Computed values

| Formula | Symmetry | Functional | Remark | Calculated electronic band gap [eV] | observed |
|---|---|---|---|---|---|
| CuAu<sub>2</sub>GeP<sub>2</sub> | P-1, triclinic | r²SCAN+rVV10 | - | 0.00 | - |
| LiGa<sub>4</sub>GeSb<sub>3</sub> | P-43m, cubic | r²SCAN+D4 | - | 0.50 | - |
| Be<sub>6</sub>SiC<sub>4</sub> | P-4m2, tetragonal | DFT-r2SCAN | - | 1.02 | - |
| Nb<sub>6</sub>WBi | F4<sub>1</sub>32, cubic | DFT-r2SCAN | - | 0.00 | - |
| BeO | Pa-3, cubic | DFT-r2SCAN | - | 6.61 | BeO (wurtzite, P63mc): band gap = 10.6 eV |
| SmAlSF<sub>4</sub> | C2/m, monoclinic | r²SCAN+rVV10 | 4f levels left out | 2.95 | - |
| GdZrO4 | P-1 | DFT-r2SCAN | - | 3.89 | - |
| Bi<sub>2</sub>O<sub>3</sub> | R-3c, rhombohedral | DD-RSH-CAM with spin-orbit coupling | - | 3.52 | Bi2O3 (phase not stated): band gap = 2.8 eV (300 K, direct) |
| MnFeO2(OH) | Pmmn | r²SCAN+U+rVV10 | - | 1.13 | - |
| Ir6Ge | P4/mmm | DFT-r2SCAN | - | 0.00 | - |
| CrTeI | P4<sub>1</sub>2<sub>1</sub>2, tetragonal | r²SCAN+rVV10 | - | 0.20 | - |
| Ra<sub>2</sub>ThO<sub>4</sub> | Pbam, orthorhombic | DFT-HSE06 | - | 4.18 | - |
| W<sub>2</sub>MoN<sub>5</sub> | C222<sub>1</sub>, orthorhombic | DFT-r2SCAN | - | 0.00 | - |
| Cs2KAgF6 | Fm-3m | DFT-HSE06 | - | 3.09 | - |
| MgAs<sub>2</sub>O<sub>6</sub> | P-31m, trigonal | DFT-HSE06 | - | 5.34 | - |
| CoBr<sub>2</sub> | Pnnm, orthorhombic | DFT-HSE06 | - | 3.25 | CoBr2 (P-3m1): band gap = 3.0 eV (film, 1 layer, scanning tunnelling spectroscopy) |